Ga4Al2N5P in P3m1
functional: GGA-PBE
density of states within about 0.4 eV of the Fermi level: 0.053 states/eV per atom

orthorhombic nickel monosilicide in #59
functional: MACE-MPA-0 (machine-learned potential)
remark: doubtful: it relaxed to a cell whose proportions differ from the given one's by over 8%
volume: 11.5 Å³/atom
experiment: NiSi (Pnma): volume 12.15 Å³/atom (diffraction)

Zn3InAlO6 in R3m, neutral O vacancy (site 6 of 6), 33-atom cell, from the pure elements
functional: LDA
remark: doubtful: it includes the strain energy of another functional's geometry
formation energy: 4.79 eV

tetragonal Al₃Ag in #123, neutral Al self-interstitial, biaxial ε∥ = -1% on (001), 32 atoms/cell
functional: RPBE
density of states within about 0.4 eV of the Fermi level: 0.306 states/eV per atom

Ir2ZnB2 in I4/mmm, (101) surface, 8.7 Å film
functional: vdW-DF
work function: 4.08 eV

tetragonal lead tetrafluoride in #139, two-dimensional crystal, 1 layer thick
functional: PBE+D3
electron affinity: 7.66 eV

rhombohedral Sn₃SSe₅ in #146
functional: PET-OMat-S+D3(BJ) (machine-learned potential)
formation energy: -0.41 eV/atom

monoclinic ordered Ge₀.₆₂₅Si₀.₃₇₅ in #8
functional: r²SCAN
calculated widest gap near the Fermi level: 0.485 eV
calculated gap between filled and empty levels: 0.485 eV